Q: What does DFT-r2SCAN give for B2 iron rhodium (under biaxial strain of -1.5% in the (001) plane)?
A: The DOS within ~0.2 eV of E_F is 0.763 states/eV per atom, the average Fermi velocity is 3.340 10⁵ m/s, the spin polarization near E_F is -78.96 %, the largest atomic spin magnetic moment is 3.364 μB, the elastic strain energy is 4.818 meV atom⁻¹ and the average in-plane stress (σ_xx + σ_yy)/2 (tensile > 0) is -4.022 GPa.
Experiment gives unstrained FeRh (CsCl structure, Pm-3m) an ordered moment of 3 μB (for Fe, neutron scattering).

Task: estimate the PET-OMat-S (machine-learned potential) result for ordered Sn₀.₀₆₂₅Ge₀.₀₆₂₅Si₀.₈₇₅ in P-42m.
Answer: elastic modulus C44 66.97 GPa

Task: estimate the DFT-PBEsol result for TiNiSi₂ in P4/mmm (under biaxial strain of +1.5% in the (010) plane).
Answer: lattice constant c 3.547 Å, mass density 5.378 g cm⁻³, nearest-neighbor distance averaged over all atoms 2.559 Å, min. Ni–1NN distance 2.559 Å and maximum first-shell bond length around nickel 2.662 Å

Task: estimate the DFT-PBEsol result for InP (indium phosphide) (under biaxial strain of -1% in the (001) plane).
Answer: mass density 4.833 g cm⁻³, nearest-neighbor distance averaged over all atoms 2.534 Å, min. P–1NN distance 2.534 Å, maximum first-shell bond length around phosphorus 2.534 Å and lattice strain Δd/d_0 of the (001) planes 1.111 %
In the lab, unstrained InP (zincblende, F-43m) shows a density of 4810 kg/m³ (298 K).

Q: What does PET-OMat-S (machine-learned potential) give for SrEu₃O₄ in Pm-3m?
A: The longitudinal sound velocity v_l (polycrystalline) is 4.912 km/s, the S-wave velocity of the polycrystalline material is 2.914 km/s and the Debye characteristic temperature from elastic data is 375.8 K.

Task: estimate the MACE-MPA-0 (machine-learned potential) result for ordered Ge₀.₂₅Si₀.₇₅ in P-4m2 (under biaxial strain of +3% in the (100) plane).
Answer: volume 22.0 A^3/atom

Q: What does PBE+D3 give for defect chalcopyrite cadmium gallium selenide in I-4?
A: The Voigt–Reuss–Hill shear modulus is 18.82 GPa, the E_Hill is 48.31 GPa, the elastic modulus C11 is 53.18 GPa, the elastic modulus C12 is 27.81 GPa and the elastic modulus C13 is 30.53 GPa.

Q: What does HSE06@PBE give for defect chalcopyrite cadmium indium telluride in I-4?
A: The calculated direct gap E_g,dir is 1.509 eV.
When it is measured, the smallest direct gap is 1.25 eV (293 K, unpolarized, optical absorption).

Q: What does WC give for Ti₂NbVO₈ in Immm (under biaxial strain of -2.4% in the (010) plane)?
A: The DOS within ~0.4 eV of E_F is 0.360 states/eV per atom, the spin polarization near E_F is 66.88 % and the largest atomic spin magnetic moment is 1.234 μB.

Q: What does DFT-PBE give for GePb₂C₂ in R3m (under 1.5 GPa pressure)?
A: The DOS within ~0.2 eV of E_F is 0.338 states/eV per atom.

Task: estimate the PBE+U result for Na2Mn2Nb4O13 in C2/m.
Answer: ΔH_f -2.74 eV/atom

Task: estimate the HSE06@PBE result for Ga₃NSe₃ in P-62m.
Answer: calculated direct gap E_g,dir 2.420 eV

Task: estimate the DFT-PBE result for ordered Pd₂Si₀.₅Ge₀.₅ in P-6m2 (under 3 GPa pressure).
Answer: DOS within ~0.2 eV of E_F 0.468 states/eV per atom

Task: estimate the DFT-PBEsol result for Pb₂SrTi₃O₉ in Amm2 (keeping the Ba₂SrTi₃O₉ lattice).
Answer: calculated direct gap E_g,dir 2.341 eV

Q: What does DFT-r2SCAN give for HoOs₂Sn₂ in I4/mmm?
A: The calculated VBM–CBM gap is 0.00 eV.

Q: What does vdW-DF-C09 give for SnSi4C5 in P3m1 (-0.75% biaxial strain in the (0001) plane)?
A: The conduction-band effective mass is 0.33 m_e.